Calculated properties

GGA-PBEsol run on tetragonal ordered Cs0.5K0.5 (P4/mmm, tetragonal) (remark: doubtful: the k-mesh, or the interpolation on it, may be too coarse) finished: unit-cell edge length a = 5.687 Å, c-axis length = 5.338 Å
r²SCAN run on orthorhombic ordered Ga0.5Al0.5As0.5P0.5 (I2_12_12_1, orthorhombic) finished: E_form = -0.6 eV per atom
GGA-PBE run on rhombohedral AuCrO2(11-20) (R-3m, rhombohedral), d_slab = 9.1 Å finished: conduction band minimum below the vacuum level = 4.0 eV
GGA-PBEsol run on triclinic GeCSi4 (P-1, triclinic) (remark: doubtful) finished: directionally averaged hole effective mass (harmonic mean) = 0.285 m_0
r²SCAN run on GaBPAs (R3m) finished: electronic density of states near the Fermi level (within about 0.4 eV) = 0.043 states/eV per atom
PET-MAD-S 1.6 (machine-learned potential) run on orthorhombic MgInAl2Si2 (Pmn2_1, orthorhombic) finished: B0 = 66 GPa
GGA-PBE run on trigonal B2NP(11-20) (P3m1, trigonal), d_slab = 5.8 Å finished: conduction band minimum below the vacuum level = 4.4 eV
SevenNet-l3i5 (machine-learned potential) run on orthorhombic ordered NiGe0.5Si0.5 (Pmc2_1, orthorhombic) (remark: without LO-TO splitting) finished: ω_max(Γ) = 347 cm^-1
GGA-PBE run on orthorhombic ordered Hf0.5Ti0.5Si(100) (Pmn2_1, orthorhombic), d_slab = 3.7 Å finished: electronic density of states near the Fermi level (within about 0.2 eV) = 0.708 states/eV per atom
PET-MAD-S 1.6 (machine-learned potential) run on orthorhombic CaAu2Si2 (Fmmm, orthorhombic) finished: cell volume per atom = 19 Å³ per atom [measured: CaAu2Si2 (I4/mmm): volume 18.70 Å³/atom (diffraction)]
r²SCAN run on orthorhombic ordered Ga0.2Al0.8N (Imm2, orthorhombic), C substitutional on N (next to 2 Al and 2 Ga), 20% C-doped (remark: doubtful: the moment doesn't fit the electron count, so bands are partly filled on this k-mesh) finished: theoretical widest gap in the density of states around EF = 1.350 eV, theoretical energy separation between the highest filled and lowest empty states = 0.000 eV
PBEsol+D3 run on rhombohedral BiSbSe2Te (R-3m, rhombohedral) finished: theoretical band gap = 0.3 eV [measured: BiSbSe2Te (alloy, R-3m): band gap 0.16 eV (300 K, onset of infrared transmittance)]
rSCAN run on Bi2Te2Se, two-dimensional crystal finished: conduction band minimum below the vacuum level = 4.6 eV
GGA-PBEsol run on orthorhombic TiNiGe2(100) (Pmn2_1, orthorhombic), d_slab = 7.7 Å finished: specific surface energy = 1.3 J/m²
GGA-PBE run on Sc4AlInN6 (Cmmm), neutral N vacancy (site 1 of 4), 24-atom cell, from the pure elements finished: E_form = 1.8 eV
r²SCAN+rVV10 run on trigonal NbWS2Se2 (P3m1, trigonal), P substitutional on S (next to 3 Nb), 1-in-8 replacement (remark: doubtful: it includes the strain energy of another functional's geometry) finished: substitution energy E_sub = 2.0 eV